GGA-PBE run on TaSiC2 (R3m), neutral Li at an interstitial site, 28-atom cell finished: density of states within about 0.4 eV of the Fermi level = 0.302 states/eV per atom
GGA-PBEsol run on NbMoN2 (P-6m2) finished: density of states within about 0.4 eV of the Fermi level = 0.542 states/eV per atom
PBE+D3(BJ) run on VNbSe4 (P-6m2), neutral Nb vacancy defect, 24-atom cell finished: density of states within about 0.4 eV of the Fermi level = 0.539 states/eV per atom, spin polarisation near the Fermi level = -14.02 %, net spin moment of the cell = 3.127 μB, largest spin moment on one atom = 0.814 μB
GGA-PBE run on CdPt3 (Pm-3m) finished: density of states within about 0.4 eV of the Fermi level = 0.797 states/eV per atom
LAK run on C15 ScIr2 finished: density of states within about 0.4 eV of the Fermi level = 0.686 states/eV per atom
GGA-PBE run on Sr2TiTaO6 (P4/mmm), substitutional Bi impurity at the Sr site, 12.5% Bi finished: density of states within about 0.4 eV of the Fermi level = 0.268 states/eV per atom
r²SCAN run on Ti3IrSi4 (Pm) finished: density of states within about 0.4 eV of the Fermi level = 0.513 states/eV per atom
AM05 run on HfZrN (Pmn21), neutral Hf vacancy, 24-atom cell finished: density of states within about 0.4 eV of the Fermi level = 0.578 states/eV per atom
r²SCAN run on Ti3MoAl8 (Imm2), neutral Ti vacancy defect (site 1 of 3), 24-atom cell finished: density of states within about 0.4 eV of the Fermi level = 0.477 states/eV per atom
GGA-PBE run on SnGe (I-4m2) finished: density of states within about 0.4 eV of the Fermi level = 0.474 states/eV per atom, energy of mixing from Sn and Ge in the I41/amd structure = 30.56 meV/atom
GGA-PBEsol run on cubic perovskite BaRuO3, substitutional Rb impurity at the Ba site, 1 in 7 finished: density of states within about 0.4 eV of the Fermi level = 0.662 states/eV per atom, spin polarisation near the Fermi level = 4.74 %, net spin moment of the cell = 9.513 μB, largest spin moment on one atom = 0.726 μB
GGA-PBEsol run on In3AsSb2 (P3m1), substitutional Pb impurity at the In site (next to 3 As and 1 Sb), 16.7% Pb finished: density of states within about 0.4 eV of the Fermi level = 0.168 states/eV per atom
WC run on Li2Si (R-3m) finished: density of states within about 0.4 eV of the Fermi level = 0.183 states/eV per atom
GGA-PBE run on ε-TaN (P-62m) finished: density of states within about 0.4 eV of the Fermi level = 0.114 states/eV per atom
GGA-PBE run on Fe3Co2Pt (P2/m), substitutional Ni impurity at the Co site (14-fold site), 12.5% Ni (remark: doubtful: the cells may differ in a second way, such as a distortion that only some of them made, so their differences needn't come from the stated change) finished: density of states within about 0.4 eV of the Fermi level = 0.796 states/eV per atom, spin polarisation near the Fermi level = -54.68 %, net spin moment of the cell = 47.6 μB, largest spin moment on one atom = 2.891 μB
GGA-PBEsol run on FeNiB2 (Amm2), neutral Fe-on-Ni antisite defect, 24-atom cell finished: density of states within about 0.4 eV of the Fermi level = 0.474 states/eV per atom, spin polarisation near the Fermi level = -10.95 %, net spin moment of the cell = 4.414 μB, largest spin moment on one atom = 0.865 μB
revTPSS run on Si3GeSn2 (P3m1), substitutional Bi impurity at the Sn site (site 1 of 2), 25% Bi finished: density of states within about 0.4 eV of the Fermi level = 0.251 states/eV per atom
r²SCAN run on PaSO (F-43m), substitutional As impurity at the S site, 1 in 8 finished: density of states within about 0.4 eV of the Fermi level = 1.400 states/eV per atom
GGA-PBE run on Ge2Si7C (Cm) finished: density of states within about 0.4 eV of the Fermi level = 0.060 states/eV per atom
r²SCAN run on B3N2P (P3m1), substitutional C impurity at the N site (site 2 of 2), 1 in 8 finished: density of states within about 0.4 eV of the Fermi level = 0.040 states/eV per atom
rev-vdW-DF2 run on ReRu3 (P63/mmc), substitutional Cd impurity at the Re site, 1 in 6 finished: density of states within about 0.4 eV of the Fermi level = 0.889 states/eV per atom
PW91 run on ZrW2 (Fd-3m) finished: density of states within about 0.4 eV of the Fermi level = 0.498 states/eV per atom
GGA-PBEsol run on SbNbTe4 (P2/m), substitutional Mo impurity at the Nb site, 1 in 4 finished: density of states within about 0.4 eV of the Fermi level = 0.531 states/eV per atom
GFN1-xTB (tight binding) run on NbWSSe3 (Pmm2) (remark: doubtful: the cells may differ in a second way, such as a distortion that only some of them made, so their differences needn't come from the stated change) finished: density of states within about 0.4 eV of the Fermi level = 0.551 states/eV per atom
GGA-PBEsol run on AgAl (P-6m2) finished: density of states within about 0.4 eV of the Fermi level = 0.246 states/eV per atom
GGA-PBE run on RbZnH3 (Pm-3m) finished: density of states within about 0.4 eV of the Fermi level = 0.063 states/eV per atom
GGA-PBEsol run on TiP (P63/mmc), neutral H at an interstitial site, 32-atom cell finished: density of states within about 0.4 eV of the Fermi level = 0.389 states/eV per atom
GGA-PBEsol run on Hf2Zr2C3N (R-3m), neutral C vacancy defect (next to 6 Zr), 32-atom cell finished: density of states within about 0.4 eV of the Fermi level = 0.220 states/eV per atom
rev-vdW-DF2 run on Hf3ZrN4 (Pmmm), neutral C interstitial, 32-atom cell finished: density of states within about 0.4 eV of the Fermi level = 0.278 states/eV per atom
GGA-PBEsol run on Ni finished: density of states within about 0.4 eV of the Fermi level = 1.548 states/eV per atom, spin polarisation near the Fermi level = -68.91 %, largest spin moment on one atom = 0.698 μB; vs measured: ordered moment 0.6 μB (for Ni, reduced to saturation at 0 K)
DFT-LDA run on In2GaTe2Se (P3m1), neutral In vacancy defect (next to 6 Te), 24-atom cell finished: density of states within about 0.4 eV of the Fermi level = 0.380 states/eV per atom
GGA-PBEsol run on CsVF4 (P-62m) finished: density of states within about 0.4 eV of the Fermi level = 0.476 states/eV per atom, spin polarisation near the Fermi level = 100 %, largest spin moment on one atom = 1.451 μB